Calculated properties

1. calcium rhodium silicide (CaRhSi₃) (I4mm, no. 107): PBEsol V/N 16.9 Å3/atom
2. intermetallic HfTa₃Ga₂ (P4/mmm, no. 123): r2SCAN V/N 17.5 Å3/atom
3. intermetallic Y₂CoNi₅ (R3m, no. 160): r2SCAN V/N 14.2 Å3/atom
4. Y2Te2S (Fddd): r2SCAN+rVV10 V/N 31.1 Å3/atom
5. intermetallic SrSc₂Pt₃ (P4/mmm, no. 123): r2SCAN V/N 19.8 Å3/atom
6. vanadium ruthenium phosphide (VRuP) (Pnma, no. 62), nonmagnetic calculation: r2SCAN V/N 12.9 Å3/atom
7. half-Heusler MgCuSb: r2SCAN V/N 19.7 Å3/atom; vs measured: volume = 19.55 Å³/atom (diffraction)
8. Ca₂CoSi₂O₇ (P-42₁m, no. 113): HSE06 V/N 12.9 Å3/atom; vs measured: volume = 12.80 Å³/atom (diffraction)
9. intermetallic Fe₄Ni₅Zn (Pmmm, no. 47): r2SCAN V/N 11.3 Å3/atom
10. rubidium manganese bromide (Rb₃MnBr₅) (I4/mcm, no. 140): r2SCAN V/N 36.0 Å3/atom
11. intermetallic Ba₃ScBi₃ (Cmce, no. 64): r2SCAN+rVV10 V/N 42.2 Å3/atom
12. CaIrO3-type Al₂O₃ (Cmcm, no. 63): r2SCAN+rVV10 V/N 8.1 Å3/atom; vs measured: Al2O3 (R-3c): volume = 8.47 Å³/atom (diffraction)